Computed values

We ran PET-OMat-S (machine-learned potential) on Fe in No. 139 (remark: doubtful) and found that its V/N is 10.3 Å³/atom. Experimentally, Fe (Im-3m) has a volume of 11.64 Å³/atom (10 K, diffraction). We ran r²SCAN on TiGeSi4N8 in Pm and found that its E$_f$ is -1.10 eV atom⁻¹. We ran PBE+SOC on β-Sn in I41/amd (+3% biaxial strain in the (001) plane) and found that its near-Fermi-level density of states (DOS, window half-width ≈ 0.2 eV) is 0.537 states/eV per atom and its Fermi-surface average of v$_F$ is 11.92 10⁵ m/s. When MoTaHfC$_3$ in No. 15 is calculated with GGA-PBE, the minimum first-shell coordination distance d$_{min}$ of C is 2.203 Å and the d$_{max}$ from C to its first coordination shell is 2.285 Å. We ran r²SCAN on Al2RuFeO6 in C2/m and found that its net spin moment is 0.66 Bohr magnetons per atom. We ran GGA-PBE on anatase TiO$_2$ in No. 141 and found that its E$_f$ is -3.03 eV atom⁻¹. Experiment gives it a formation enthalpy of -939.7 kJ/mol (anatase, 298 K). When Na5CoO4 in Pmn21 is calculated with r²SCAN, the largest local magnetic moment (spin contribution) is 2.910 Bohr magnetons. When an isolated sheet of GaTlSSe is calculated with WC, the lowest ω$_{opt}$(Γ) (< 0 if imaginary) is 37.61 cm-1. When alpha-Al2O3 in R-3c is calculated with WC (remark: doubtful: it includes the strain energy of another functional's geometry), the total energy with respect to the C2/m structure is -34.29 meV atom⁻¹. We ran PET-OMat-S (machine-learned potential) on Al$_4$CuRu in No. 129 ((001) biaxial strain, ε = +1%) and found that its E$_{strained}$ − E$_{unstrained}$ is 1.259 meV atom⁻¹ and its mean in-plane stress (negative in compression) is 1.239 GPa. We ran HSE06@PBE on ordered Sn$_{0.5}$Si$_{4.5}$C in No. 143 ((0001) biaxial strain, ε = -1%) and found that its computed minimum vertical band gap is 1.748 eV. When PtGe$_3$Se$_3$Te in No. 123 (+1% strain applied along the [110] axis) is calculated with r²SCAN, the a-axis length is 5.604 Å, the lattice parameter c is 5.498 Å, the density is 7.476 g cm⁻³, the average nearest-neighbour interatomic distance is 2.749 Å, the minimum first-shell coordination distance d$_{min}$ of Pt is 2.749 Å and the d$_{max}$ from Pt to its first coordination shell is 2.802 Å. When WLi$_2$O$_4$ in No. 227 is calculated with PET-OMat-S (machine-learned potential), the V/N is 11.3 Å³/atom. As measured, WLi2O4 (C2/c) has a volume of 10.36 Å³/atom (diffraction). We ran PBE+D3(BJ) on HfO$_2$ in No. 164 (shear strain of +3.6% between the [11$\bar{2}$0] and [0001] directions) (remark: without LO-TO splitting) and found that its maximum zone-center phonon frequency (no LO-TO splitting) is 556 cm-1. In the lab, unstrained HfO2 (monoclinic, P21/c) shows a highest zone-centre phonon of 774 cm⁻¹ (highest Raman-active mode, Raman spectroscopy). We ran GGA-PBEsol on Cs2NaCuO2 in C2/m (remark: doubtful) and found that its orientationally averaged effective hole mass (harmonic average) is 4.526 m₀. When In$_2$NAs in No. 115 is calculated with MACE-MPA-0 (machine-learned potential) (remark: without LO-TO splitting), the maximum zone-center phonon frequency (no LO-TO splitting) is 384 cm-1. When ZrCdCSe in No. 156 (+2% strain along [0001], no Poisson relaxation) is calculated with GGA-PBE, the lowest ω$_{opt}$(Γ) (< 0 if imaginary) is 72.38 cm-1. We ran r2SCAN+D3(BJ) on MoReTe4 in Cm and found that its computed VBM–CBM gap is 0.00 eV. When VOF$_3$ in No. 30 ((100) biaxial strain, ε = +0.75%) is calculated with PBE+D3(BJ), the d$_{max}$ from F to its first coordination shell is 1.913 Å and the relative change in the (100) interplanar spacing is -0.093 %. When Al$_4$P$_2$AsN in No. 25 (pressurized to 1.5 GPa) is calculated with DFT-LDA, the V/N is 17.2 Å³/atom. We ran DFT-LDA on an isolated sheet of SnTe$_2$ and found that its near-Fermi-level density of states (DOS, window half-width ≈ 0.2 eV) is 0.500 states/eV per atom. When Sn$_3$ZrS$_8$ in No. 12 (-0.5% strain applied along the [010] axis) is calculated with PBE0@PBE, the computed minimum vertical band gap is 2.294 eV. When SnHfPb$_2$O$_6$ in No. 25 is calculated with vdW-DF-cx, the computed minimum vertical band gap is 2.110 eV. When ScBN$_2$ in No. 160 (using the InBN$_2$ cell parameters) is calculated with GGA-PBEsol, the average nearest-neighbour interatomic distance is 1.721 Å and the average Sc-site bond length (4 nearest neighbors) is 2.038 Å. We ran GGA-PBEsol on Sn$_3$AgAu$_2$ in No. 164 (using the Au$_2$CuSn$_3$ cell parameters) and found that its average nearest-neighbour interatomic distance is 2.726 Å and its average Ag-site bond length (8 nearest neighbors) is 2.775 Å. When VTaCN in No. 156 ((10$\bar{1}$0) biaxial strain, ε = +4.5%) is calculated with GGA-PBE, the near-Fermi-level density of states (DOS, window half-width ≈ 0.2 eV) is 0.737 states/eV per atom, the Fermi-surface average of v$_F$ is 2.604 10⁵ m/s, the E$_{strained}$ − E$_{unstrained}$ is 80.97 meV atom⁻¹ and the mean in-plane stress (negative in compression) is 25.74 GPa. We ran r²SCAN on NiAgCu2 in P2 and found that its near-Fermi-level density of states (DOS, window half-width ≈ 0.2 eV) is 0.483 states/eV per atom. When Y$_2$Cl$_3$ in No. 12 ((001) biaxial strain, ε = +2.4%) is calculated with GGA-PBE, the E$_{strained}$ − E$_{unstrained}$ is 2.567 meV atom⁻¹ and the mean in-plane stress (negative in compression) is 0.965 GPa. When InGa$_2$SbBi$_2$ in No. 156 ((0001) biaxial strain, ε = -0.75%) is calculated with r²SCAN, the a-axis length is 4.510 Å, the lattice parameter c is 11.16 Å, the density is 6.706 g cm⁻³, the average nearest-neighbour interatomic distance is 2.728 Å, the minimum first-shell coordination distance d$_{min}$ of Bi is 2.747 Å and the d$_{max}$ from Bi to its first coordination shell is 2.918 Å. We ran vdW-DF-cx on Ba2SrTi3O9 in Pmm2 (remark: doubtful) and found that its orientationally averaged effective hole mass (harmonic average) is 1.221 m₀. We ran PET-OMat-S (machine-learned potential) on CdPb$_3$SeTe$_3$ in No. 47 (-3.6% strain applied along the [010] axis) (remark: without LO-TO splitting) and found that its maximum zone-center phonon frequency (no LO-TO splitting) is 116 cm-1. We ran GGA-PBE on VW$_3$S$_7$Se in No. 156 ((0001) biaxial strain, ε = -1%) and found that its near-Fermi-level density of states (DOS, window half-width ≈ 0.4 eV) is 0.171 states/eV per atom, its electron spin polarization in an energy window around E$_F$ is -24.62 % and its largest local magnetic moment (spin contribution) is 0.949 Bohr magnetons.